Computed values

ScIrSi3 (space group I4mm), +4.5% uniaxial strain along [110]
functional: GGA-PBE
computed band gap: 0.0 eV

rhombohedral Sn2Rb2O3 (space group R-3m)
functional: r²SCAN
remark: without LO-TO splitting
highest zone-center phonon frequency: 696 cm-1

ScAlO3 (space group R-3c)
functional: r²SCAN
formation energy: -3.5 eV/atom

B1 ZrN
functional: revTPSS
density of states within about 0.2 eV of the Fermi level: 0.333 states/eV per atom
mean Fermi velocity: 10.22 10⁵ m/s

trigonal ZrO2 (space group P3_121)
functional: GGA-PBEsol
remark: doubtful: it includes the strain energy of another functional's geometry
formation energy: -3.1 eV/atom
observed: ZrO2 (monoclinic, P21/c): formation enthalpy -263.1 kcal/mol (298 K)

MgCuZn2O4 (space group Cm)
functional: GGA-PBE
density: 4.791 g/cm³
mean distance to the nearest neighbour: 1.983 Å
lattice constant a: 11.97 Å
lattice constant b: 3.276 Å
lattice constant c: 5.667 Å
β of the conventional cell: 118.2 °

wurtzite AlP (space group P63mc)
functional: PET-MAD-S 1.6 (machine-learned potential)
lowest optical phonon at the zone centre (negative if imaginary): 113.3 cm⁻¹

GeSn5N8 (space group F-43m), -1.5% uniaxial strain along [001]
functional: r²SCAN
energy relative to the unstrained cell: 2.067 meV/atom
uniaxial stress, positive in tension: -3.279 GPa

La2MnAlO6 (space group P4/mmm), at 16 GPa
functional: GGA-PBEsol
lattice constant a: 3.706 Å
lattice constant c: 7.418 Å
density: 7.428 g/cm³
mean distance to the nearest neighbour: 1.999 Å
shortest distance from Mn to its first shell of neighbours: 1.853 Å
longest distance from Mn to its first shell of neighbours: 1.878 Å

monoclinic W3TaS2Se6 (space group Pm), +1.5% uniaxial strain along [001]
functional: GFN1-xTB (tight binding)
volume: 18 Å³/atom

InAlGa2S6 (space group Cm)
functional: GGA-PBEsol
shortest distance from Al to its first shell of neighbours: 2.375 Å
longest distance from Al to its first shell of neighbours: 2.549 Å

Zr2NbCN2 (space group I4mm)
functional: PET-OMat-S (machine-learned potential)
lowest optical phonon at the zone centre (negative if imaginary): 155.2 cm⁻¹

GeSb2Se2Te2, 2D sheet, +1.5% uniaxial strain along a shortest lattice vector
functional: DFT-LDA
remark: doubtful
ionization energy: 6.1 eV

2H-GaCuO2 (space group P6_3/mmc), +1% biaxial strain in the (0001) plane
functional: GGA-PBE
strain normal to the (0001) plane: -0.405 %

hexagonal InScO3 (space group P6_3/mmc), +1.5% biaxial strain in the (10-10) plane
functional: CHGNet 0.3.0 (machine-learned potential)
volume: 13 Å³/atom

rhombohedral Ga2Fe3Mo3 (space group R-3m)
functional: LAK
net magnetic moment: 0.9 μB/atom

orthorhombic ordered Si0.5Sn0.5 (space group Imm2)
functional: SevenNet-0 (machine-learned potential)
shear modulus (Hill average): 16.82 GPa
Young's modulus (Hill average): 45.76 GPa
Poisson's ratio (Hill average): 0.360
Vickers hardness (empirical estimate): 2.541 GPa
longitudinal speed of sound in a polycrystal: 4.149 km/s
transverse speed of sound in a polycrystal: 1.941 km/s

monoclinic Ga4CaO7 (space group C2/c), -3% uniaxial strain along [001], other dimensions held
functional: PET-MAD-S 1.6 (machine-learned potential)
energy relative to the unstrained cell: 7.675 meV/atom
uniaxial stress, positive in tension: -6.093 GPa

Sn (space group Fm-3m), +2.4% uniaxial strain along [111], other dimensions held
functional: PW91
density of states within about 0.2 eV of the Fermi level: 0.539 states/eV per atom
mean Fermi velocity: 14.66 10⁵ m/s

orthorhombic Co3IrSi8 (space group Cmmm)
functional: DFT-LDA
volume: 13 Å³/atom

monoclinic ordered Ge0.5Si0.5O2 (space group P2_1/c)
functional: GGA-PBE
shortest distance from Si to its first shell of neighbours: 1.767 Å
longest distance from Si to its first shell of neighbours: 1.871 Å

rock-salt WN
functional: GGA-PBE
density of states within about 0.2 eV of the Fermi level: 0.651 states/eV per atom
mean Fermi velocity: 8.302 10⁵ m/s
energy relative to the wurtzite structure: 399.2 meV/atom

cubic Te3MoO12 (space group Im-3m)
functional: GGA-PBEsol
mean electron effective mass: 0.31 m_e

hexagonal LaCl3 (space group P6_3/m), +3.6% biaxial strain in the (0001) plane
functional: HSE06@PBE
computed band gap: 6.3 eV
observed: unstrained LaCl3 (P63/m): optical gap 6.53 eV (10 K, luminescence excitation spectrum)

rhombohedral BiAgO2 (space group R-3m), +1.5% biaxial strain in the (0001) plane
functional: GGA-PBE
lattice constant a: 3.753 Å
lattice constant c: 18.97 Å
density: 7.509 g/cm³
mean distance to the nearest neighbour: 2.159 Å
shortest distance from Bi to its first shell of neighbours: 2.427 Å
longest distance from Bi to its first shell of neighbours: 2.427 Å

cubic TiSiO4 (space group F-43m)
functional: GGA-PBEsol
computed band gap: 4.0 eV

Co3Ir2Si10 (space group C2/m)
functional: GGA-PBE
remark: doubtful: it includes the strain energy of another functional's geometry
formation energy: -0.5 eV/atom

SrHg (space group Pm-3m)
functional: PBEsol+D3(BJ)
remark: without LO-TO splitting
highest zone-center phonon frequency: 102 cm-1

InAlSb2 (space group P-4m2)
functional: GGA-PBE
computed smallest direct gap: 0.268 eV

trigonal TaTiZrN3 (space group P3m1)
functional: PET-OMat-S (machine-learned potential)
volume: 11 Å³/atom

tetragonal Mo2AgLaO6 (space group P4/mmm), at 8 GPa
functional: GGA-PBE
computed band gap: 0.0 eV

cubic ordered In0.75Ga0.25P (space group P-43m), +1.2% biaxial strain in the (111) plane
functional: SevenNet-l3i5 (machine-learned potential)
energy relative to the unstrained cell: 3.022 meV/atom
mean in-plane stress, positive in tension: 1.605 GPa